| formula | space group | system | functional | volume [Å^3/atom] | measured |
|---|---|---|---|---|---|
| Hf3Mo3Sn2 | R32 | -2.4% biaxial strain in the (11-20) plane | DFT (r2SCAN) | 18.3 | - |
| barium titanate | Amm2 | - | DFT (r2SCAN) | 13.1 | volume = 12.87 Å³/atom (diffraction) |
| SnSi2 | I-4m2 | - | GFN1-xTB (tight binding) | 25.1 | - |
| L11 CuPt | R-3m | -1% biaxial strain in the (0001) plane | DFT (r2SCAN) | 13.5 | - |